Simulation summary

Q: What does hybrid DFT (HSE06) give for Cu2ZnSiTeSe3 (space group P1, No. 1)?
A: The calculated direct band gap is 1.79 eV.

Task: estimate the HSEsol result for perovskite lanthanum lutetium oxide.
Answer: calculated direct band gap 6.38 eV, volumetric mass density 8.40 g cm⁻³ and signed distance to the hull of all other phases (positive above) -3 meV per atom
As measured, it has an optical gap of 5.6 eV (at an unstated temperature, on a single crystal).

Q: What does hybrid DFT (HSE06) give for Mg2SeS (space group P-4m2, No. 115)?
A: The calculated direct band gap is 3.83 eV.

Q: What does hybrid DFT (HSE06) give for RbLaSe4 (space group P4/nbm, No. 125)?
A: The calculated direct band gap is 2.27 eV, the volumetric mass density is 4.90 g cm⁻³ and the signed distance to the hull of all other phases (positive above) is -10 meV per atom.

Q: What does hybrid DFT (HSE06) give for Bi2MgSnO6 (space group R3)?
A: The calculated direct band gap is 4.48 eV.

Q: What does hybrid DFT (HSE06) give for Sr2Ti3O8 (space group C2/m, No. 12)?
A: The calculated direct band gap is 3.58 eV.

Task: estimate the hybrid DFT (HSE06) result for Ag2HgSnSe2S2 (space group C2, No. 5).
Answer: calculated direct band gap 0.68 eV

Q: What does hybrid DFT (HSE06) give for Co3Cr4(PO4)6 (space group P-1)?
A: The calculated direct band gap is 3.98 eV.

Q: What does DFT (r2SCAN) give for Ni5O6 (space group C2/m, No. 12)?
A: The calculated direct band gap is 0.29 eV.

Q: What does r2SCANh give for 3R-silver indium oxide?
A: The calculated direct band gap is 2.36 eV, the calculated band gap with SOC is 1.49 eV, the volumetric mass density is 7.22 g cm⁻³ and the signed distance to the hull of all other phases (positive above) is -32 meV per atom.
In the lab, AgInO2 (R-3m) shows a smallest direct gap of 3.0 eV (3-layer polytype, powder, diffuse reflectance) and a band gap of 1.92 eV (α, delafossite).

Task: estimate the hybrid DFT (HSE06) result for barium cadmium niobate (Ba3CdNb2O9) (space group P-3c1, No. 165).
Answer: calculated direct band gap 4.51 eV

Q: What does hybrid DFT (HSE06) give for Na2MgSn2S6 (space group C2/m, No. 12)?
A: The calculated direct band gap is 2.92 eV, the volumetric mass density is 3.39 g cm⁻³ and the signed distance to the hull of all other phases (positive above) is -21 meV per atom.

Task: estimate the hybrid DFT (HSE06) result for MgCd2ZnS4 (space group I-4, No. 82).
Answer: calculated direct band gap 2.94 eV

Task: estimate the hybrid DFT (HSE06) result for Cs2Cu2ZrSe4 (space group C222, No. 21).
Answer: calculated direct band gap 2.97 eV

Q: What does hybrid DFT (HSE06) give for Bi4O7 (space group P-1, No. 2)?
A: The calculated direct band gap is 2.31 eV.
Experiment gives it a band gap of 1.89 eV (optical gap quoted from earlier work).

Task: estimate the hybrid DFT (HSE06) result for thortveitite-type In2Ge2O7 (space group C2/m).
Answer: calculated direct band gap 3.82 eV and calculated band gap with SOC 3.82 eV
Experiment gives it a band gap of 4.43 eV.